Compound  Symmetry  Theory  Remark  Average volume per atom [Å³ per atom]  experiment
orthorhombic ordered In0.6Al0.4P0.4As0.6  Imm2  DFT-PBEsol  -  24.8  -
rhombohedral Ni2FeMn  R3m  DFT-PBEsol  doubtful  10.3  -
tetragonal CoFe6  I4/mmm  DFT (r2SCAN)  -  11.6  -
Mg2TiGeN4  Pmn21  revTPSS  -  12.1  -
LaCuAl3  Fmm2  MACE-MPA-0 (machine-learned potential)  -  19.8  -
tetragonal Fe8Ir  I4/mmm  DFT (r2SCAN)  doubtful: it relaxed to a cell whose proportions differ from the given one's by over 8%  12.5  -
Hf2IrSi2  P4/mbm  DFT-PBEsol  -  15.9  -
monoclinic Al4N2PSb  Cm  DFT-PBEsol  doubtful: the cells may differ in a second way, such as a distortion that only some of them made, so their differences needn't come from the stated change  15.9  -
Pd2CuIn3  P4/mmm  HSEsol  -  16.8  -
orthorhombic Cu2SiS2Se  Imm2  PET-MAD-S 1.6 (machine-learned potential)  -  18.5  -
CoTeBr  R3m  r2SCAN+rVV10  -  23.3  -
Mg6ZnIn2  P-62m  DFT (r2SCAN)  -  21.4  -
alpha-BiB3O6  C2  DFT-PBEsol  -  11.6  volume 11.13 Å³/atom (diffraction)
monoclinic ordered In0.4Ga0.2Al0.4P0.6Sb0.4  C2  DFT-PBEsol  -  25.5  -
monoclinic Sn6Te3Se2  C2/m  PET-OMAD-S (machine-learned potential)  -  28.5  -
orthorhombic Ga3Zn6Au3Sr2Ba  Fmm2  DFT-PBEsol  -  20.7  -
Fr8Hg2As3P  Pm  DFT-PBEsol  doubtful: the cell isn't fully relaxed  46.8  -
Mn3Co  P4/mmm  MEAM (force field)  -  11.9  -
orthorhombic KCsTe3  Cmc21  PET-OMAD-S (machine-learned potential)  -  39.7  -
orthorhombic ordered MgSc2Sn0.5Si1.5  Amm2  DFT-PBEsol  -  19.2  -
monoclinic CdCu2SiS3Se  Cm  hybrid DFT (HSE06)  -  20.2  -
monoclinic ZrMgK2Se3S  Pm  DFT (r2SCAN)  -  25.5  -
Sc5Al3Ir4Co2Ni2  Pm  SevenNet-0 (machine-learned potential)  -  15.0  -
monoclinic NiCu2Co3W2  C2  DFT (r2SCAN)  -  11.9  -